First-principles data

1. FePd (I41/amd), -0.5% biaxial strain in the (001) plane: PET-OMat-S (machine-learned potential) volume 13.8 Å³ per atom
2. triclinic La2YMoO6 (P1, triclinic): CHGNet 0.3.0 (machine-learned potential) (remark: not the ground state) volume 16.0 Å³ per atom
3. perovskite rubidium calcium hydride: MS-PBEl volume 19.6 Å³ per atom; vs measured: volume = 18.80 Å³/atom (diffraction)
4. cubic ZrV4Mo (F-43m, cubic): optB88-vdW volume 15.3 Å³ per atom